Calculated properties

ωB97X-D3(BJ) predicts that gaseous B(OMe)2⁻ (singlet, anion of: dimethoxoboron) has a B–O distance (center to ligand) of 1.414 Å and an angle O-B-O of 106 deg.
RPBE//rev-vdW-DF2 gives the reaction CHOH* → HCO* + H* on Ru(10-11) a forward activation barrier from the adsorbed reactant of 0.76 eV.
r2SCAN predicts that TiIrGe [#62] (axes b < a < c) has a length of lattice vector a of 6.292 Å, a lattice parameter b of 3.944 Å and a lattice parameter c of 7.364 Å. As measured, TiIrGe (Pnma) has a = 6.267, b = 3.944, c = 7.362 Å (polycrystal, 295 K, powder XRD, on the paper's own axes).
CCSD(T)//PBE0-D3(BJ) gives the gas-phase reaction Y(NEtMe)3 + H2O → Y(NEtMe)2(OH) + HNEtMe (remark: not checked against measurements) a reaction enthalpy at 298 K of -70.8 kJ/mol.
transition-state theory on rev-vdW-DF2//r2SCAN+rVV10 gives the reaction O-SiH2(NEt2)* + H2O + H2O → O-SiH2(OH)* + HNEt2 + H2O (co-reactant's ligand exchange; following O-H* + SiH2(NEt2)2 → O-SiH2(NEt2)* + HNEt2; the grafted Si is bonded to one O of the surface) on α-cristobalite SiO2(101) with 4.9 single Si-OH groups per nm² (1.63 nm² cell) (remark: r2SCAN+rVV10 missed its lab check on barriers; a higher saddle may lie on the way) a log₁₀ of the first-order rate constant for reaction from the adsorbed state, in s⁻¹, at 100 °C of -1.1, a log₁₀ of the first-order rate constant for reaction from the adsorbed state, in s⁻¹, at 200 °C of 1.4, a log₁₀ of the first-order rate constant for reaction from the adsorbed state, in s⁻¹, at 300 °C of 3.0 and a log₁₀ of the first-order rate constant for reaction from the adsorbed state, in s⁻¹, at 400 °C of 4.2.
optB88-vdW//r2SCAN+rVV10 predicts that MoO2Cl2 adsorbed on a full inhibitor layer of acetic acid (bound by AcOH + OH* → C2H3O2* + H2O; 4.1 per nm²), less one molecule per cell, on amorphous TiO2 with 4.1 OH/nm² (1.46 nm² cell) (remark: not checked against measurements; one patch of a glass that a learned potential made) has an adsorption energy of the intact molecule, negative when bound of -0.98 eV.
transition-state theory on r2SCAN+rVV10 predicts that the reaction [C2H5O]* + Ru(dmbd)(CO)3 → [C2H5O]Ru(dmbd)(CO)2* + CO (Ru(dmbd)(CO)3 = tricarbonyl(2,3-dimethylbutadiene)ruthenium) at a full inhibitor layer of ethanol (bound by EtOH → C2H5O* + ½ H2; 6.7 per nm²), less one molecule per cell, on bare TiN(100) (1.78 nm² cell, gas at 10 Pa) (remark: not checked against measurements; a higher saddle may lie on the way; an unconfirmed saddle; its electronic state is in doubt; with estimated vibrations) has a lg(r_net / s⁻¹) per site, competing pathways excluded, T = 150 °C of -27.4, a lg(r_net / s⁻¹) per site, competing pathways excluded, T = 250 °C of -22.8 and a lg(r_net / s⁻¹) per site, competing pathways excluded, T = 350 °C of -19.7.
r2SCAN ΔSCF on r2SCAN+rVV10 geometries predicts that an O atom (bonded to Si and Ti of the surface) of adsorbed atomic O on bare C54-TiSi2(001) (coverage 0.64 per nm²) (remark: not checked against measurements; the thin slab distorts; the surface is metastable, as it has a lower form) has an O 1s binding energy shift relative to O bonded to 2 H in gas-phase H2O, with the work function of the adsorbate-free surface added of -6.25 eV, an initial-state O 1s binding energy shift (vs. O bound to 2 H in gaseous H2O, work function of the adsorbate-free surface added) of -0.64 eV and a final-state (FS) term of the O 1s CLS (ref. O bound to 2 H in H2O gas, adsorbate-free surface WF added) of -5.61 eV.
r2SCAN+rVV10 gives substitutional Sn on the Te site (Sn(Te)) in sphalerite ZnTe (remark: this charge state isn't settled) a Bader charge of the Sn atom in charge state 0 of -0.07 e.
PBEsol predicts that Ag self-diffusion along the Σ9 (221)[1-10] symmetric tilt grain boundary in fcc Ag (remark: the same calculation in r2SCAN missed its lab check; may depend on the cell's width) has a silver self-interstitial migration barrier, [11-4] direction of 0.44 eV.
r2SCAN+rVV10//rev-vdW-DF2 predicts that the surface reaction H2O_ads → OH_ads + H_ads on single-crystal Co(0001) (remark: not checked against measurements) has an energy of reaction with all species adsorbed separately of -0.96 eV.
rev-vdW-DF2 on r2SCAN+rVV10 geometries gives one Ir atom on free-standing pristine monolayer 1H-WSe2, at 4% biaxial tension (remark: not checked against measurements; a trap on the path costs more to leave) an activation energy for penetration of the sheet from the site where it lands of 0.00 eV.
HSE06 gives zinc-doped wurtzite BeO (8.33% of cation sites) (stress-free, one quasi-random Be44Zn4O48 cell) (remark: not checked against measurements) a unit-cell dimension a of 2.735 Å and a lattice constant c of 4.430 Å.
r2SCAN+rVV10 gives the ligand transfer F* + BCl3 → Cl* + BFCl2, which hands Cl to a top Sn atom (originally bonded to 5 O and 1 F) on fluorinated rutile SnO2(110), with 9.3 F per nm² (1.29 nm² cell) (remark: its electronic state is in doubt; sensitive to the slab's thickness) a zero-point energy contribution to the activation energy from the adsorbed state of -0.01 eV and a ΔZPE‡ (separated reactants → TS) of 0.01 eV.
r2SCAN+rVV10 gives an unsupported 8-cation-layer Hf0.5Zr0.5O2 (011) slab cleaved from the monoclinic P21/c phase (Hf and Zr in alternate planes, 1×2 cell, bare) (remark: not checked against measurements) a d_1,2 (cation layers numbered from the surface, mean of both surfaces) of 1.269 Å, a d_2,3 (cation layers numbered from the surface, mean of both surfaces) of 2.273 Å, a d_3,4 (cation layers numbered from the surface, mean of both surfaces) of 1.484 Å and a d_4,5 (cation layers numbered from the surface, mean of both surfaces) of 2.180 Å.
HSE06 (partly with r2SCAN force constants) + T-matrix and Boltzmann transport gives substitutional vanadium on the Hf site in monoclinic HfO2 (charge +1, no free-carrier scattering, 1e20 defects/cm³) (remark: the same calculation in r2SCAN missed its lab check on dopants that give free carriers; the defect's scattering is probably a little low; the host's anharmonic force constants fit less well than usual) an average phonon-defect scattering rate at 1.5 THz due to force-constant changes only of 42 ns⁻¹, an average phonon-defect scattering rate at 2 THz due to force-constant changes only of 95 ns⁻¹, an average phonon-defect scattering rate at 3 THz due to force-constant changes only of 88 ns⁻¹, an average phonon-defect scattering rate at 4 THz due to force-constant changes only of 77 ns⁻¹, an average phonon-defect scattering rate at 6 THz due to force-constant changes only of 86 ns⁻¹ and an average phonon-defect scattering rate at 8 THz due to force-constant changes only of 110 ns⁻¹.